Experiment gives HfCo (Pm-3m) a volume of 15.84 Å³/atom (diffraction). Calculations on B2 HfCo with OFR2 yield a volume per atom of 15.8 Å³ per atom.